[r2SCAN] (10-10)-oriented hexagonal CrN2 surface (space group P6_3/mmc), no spin: surface energy σ = 3.1 J/m2
[r2SCAN] cubic Ni13Zn3 (space group Im-3m): density ρ = 9.14 g/cm³, decomposition energy (negative if stable) = 20 meV/atom, E_coh = 4.13 eV atom⁻¹, electronic density of states at the Fermi level N(EF) = 0.88 per eV per atom
[r²SCAN+rVV10] rhombohedral CdInPSe (space group R3m): density ρ = 5.22 g/cm³, decomposition energy (negative if stable) = 18 meV/atom, E_coh = 3.08 eV atom⁻¹
[r²SCAN+rVV10] Cs2SnP2 (space group Ibam): magnetic moment per atom = 0.0 μB/atom
[HSE06, on the structure from r²SCANh, of the electrons alone, at long wavelengths] brownmillerite-type In2O5Sr2: refractive index from the HSE06 hybrid functional = 1.900, HSE06-calculated refractive-index anisotropy Δn = 0.031
[r2SCAN] CoSn (space group P6/mmm): volume = 17 Å³/atom
[r2SCAN] MoSb14O24 (space group P1), (1-11) surface: surface energy σ = 0.1 J/m2
[r²SCAN+rVV10] orthorhombic La3SbSi (space group Pnma): E_f = -1.0 eV atom⁻¹
[r2SCAN] Mg3HgS4 (space group Pmn21), (230) surface: surface energy σ = 0.5 J/m2
[r2SCAN] (110)-oriented cubic MgPo surface (space group F-43m): valence band maximum below the vacuum level = 5.7 eV
[r2SCAN] rhombohedral InSnTe (space group R-3m): EPC constant λ at an n-type doping level of 0.05 electrons/atom (r2SCAN) = 0.61, α²F-weighted log-average phonon energy from r2SCAN with 0.05 excess electrons per atom = 6.0 meV, superconducting critical temperature Tc at an electron doping of 0.05 per atom (anisotropic theory, r2SCAN) = 1.5 K, r2SCAN superconducting Tc for n-type doping of 0.05 electrons/atom = 1.5 K
[Boltzmann equation in r²SCAN, with Ca's mass set to 24.3] tetragonal CaCdO4Zn2 (space group I-42m), temperature: 300, mass of: Ca, mass: 24.3: relative coherence contribution to the lattice thermal conductivity at room temperature (BTE, r2SCAN, one element's mass changed) = 2.00 %, Γ_4ph/Γ_total of heat-carrying phonons at room temperature (r2SCAN, BTE, mass of one element changed) = 8.0 %, mean free path Λ50 at which the normalized cumulative κ_lat reaches 0.5 (r²SCAN BTE, one element's mass modified, T = 300 K) = 41.9 nm, a-axis lattice thermal conductivity κ_lat at room temperature with mass substitution on one element (r2SCAN, phonon BTE) = 10.78 W m-1 K-1, κl,b (300 K, BTE, r2SCAN, mass substitution on one element) = 10.78 W m-1 K-1, κph ∥ c (300 K, phonon BTE, DFT-r2SCAN, modified mass for one element) = 6.72 W m-1 K-1
[r2SCAN] Mn2SiO4 (space group R-3): shear modulus G = 20 GPa, Young's modulus = 58 GPa [measured: Mn2SiO4 (Pnma): shear modulus 54.6 GPa (ultrasonic resonance)]
[r²SCAN+rVV10] (10-10)-oriented rhombohedral Au6ORb12 surface (space group R-3): workfunction = 2.0 eV
[HSE06] tetragonal MgO6Sr2W (space group I4/m): static εr = 23
[r2SCAN] CaZnSeS (space group P3m1): density ρ = 3.34 g/cm³, decomposition energy (negative if stable) = 219 meV/atom, E_coh = 3.70 eV atom⁻¹
[r²SCAN, harmonic] MgHf3N4 (space group Pm-3m): minimum optical phonon frequency at q = 0 (r2SCAN, imaginary given as negative) = 140 cm-1, r2SCAN frequency of the highest-lying Γ phonon before the LO-TO correction = 542 cm-1, softest cell-doubling zone-boundary phonon in r2SCAN (imaginary frequencies given as negative) = 102 cm-1, largest-magnitude imaginary frequency in the r2SCAN phonon spectrum (shown as negative, 0 if none) = 0 cm-1, maximum phonon wavenumber at the r2SCAN level = 613 cm-1, average phonon frequency ⟨ω⟩ calculated with r2SCAN = 350 cm-1
[Slack's formula on r²SCAN+U's elastic constants] orthorhombic CrO4Sb (space group Cmmm): lattice thermal conductivity estimated with the Slack equation at room temperature = 29.2 W m-1 K-1
[Boltzmann equation in r²SCAN] tetragonal STeZn2 (space group I-42d), temperature: 300: isotropic average of the lattice thermal conductivity tensor at room temperature (Boltzmann transport, r2SCAN meta-GGA) = 14.30 W m-1 K-1, 300 K lattice thermal conductivity (LTC) in the lowest-κ direction from r2SCAN Boltzmann transport calculations = 14.19 W m-1 K-1, κL anisotropy (max/min) at room temperature from the r²SCAN phonon BTE = 1.02, mean relative spectral width of the phonon modes at room temperature from Boltzmann transport theory at the r²SCAN level = 1.52 %, off-diagonal fraction κOD/κL at room temperature (BTE, r2SCAN) = 0.96 %
[HSE06] YbH2 (space group Pnma): theoretical bandgap = 1.8 eV
[r2SCAN] (112)-oriented tetragonal In5LaRh surface (space group P4/mmm): surface energy σ = 0.9 J/m2
[r²SCAN, for the best-conducting or the mean polarisation] orthorhombic Pd2Te (space group Pnma) (remark: above a zero of ε1 at 2.68 eV that is too damped to count): lowest plasmon energy (best-conducting or mean polarization) = 15.33 eV
[r²SCAN+rVV10, for the best-conducting or the mean polarisation] tetragonal BaBi2Mg (space group I4/mmm): lowest plasmon energy (best-conducting or mean polarization) = 1.65 eV
[r2SCAN] (311)-oriented γ-N4Si3 surface: surface energy σ = 3.0 J/m2 [measured: N4Si3 (phase not stated): mean surface energy 1.8 J/m² (powder, clean, not oxidised)]
[Boltzmann equation in r²SCAN] tetragonal Cd2GeP4Si (space group I-4): off-diagonal fraction κOD/κL at room temperature (BTE, r2SCAN) = 0.43 %, κph anisotropy (most conductive over least conductive direction) at room temperature in r2SCAN = 1.08, r2SCAN phonon thermal conductivity κph in the direction of poorest heat conduction at room temperature = 12.36 W m-1 K-1, mean phonon Γ/ω (r2SCAN, 300 K) = 0.9 %, isotropic average of the lattice thermal conductivity tensor at room temperature (Boltzmann transport, r2SCAN meta-GGA) = 13.00 W m-1 K-1
[anisotropic Eliashberg theory in r²SCAN] Sc2ZnS (space group R-3m), spin-orbit: if heavy: Tc (anisotropic Eliashberg, r2SCAN, any SOC correction included) = 0.5 K
[r²SCANh] Na2Zn2Si2O7 (space group Ama2): magnetic moment per atom = 0.0 μB/atom
[r2SCAN] pyrochlore Er2O7Pt2, temperature: 300: c-axis lattice thermal conductivity at room temperature from the Boltzmann transport equation with r2SCAN = 17.08 W m-1 K-1
[r²SCAN with independent particles and HSE06's gap, at 589 nm] orthorhombic CaO5Sn2 (space group Pbam): birefringence at 589 nm (if below the direct band gap) = 0.070, real part of the refractive index at 589 nm (provided the direct gap exceeds the photon energy) = 1.90
[r2SCAN] tetragonal AsOYZn (space group P4/nmm): lattice thermal conductivity along the most conductive direction at room temperature (BTE, r2SCAN) = 6.56 W m-1 K-1
[r2SCAN] tetragonal Ca2ClFeO3 (space group P4/nmm): E_f = -2.6 eV atom⁻¹
[r2SCAN] monoclinic CoOsS4 (space group P2_1/c): shear modulus G = 107 GPa, Young's modulus = 258 GPa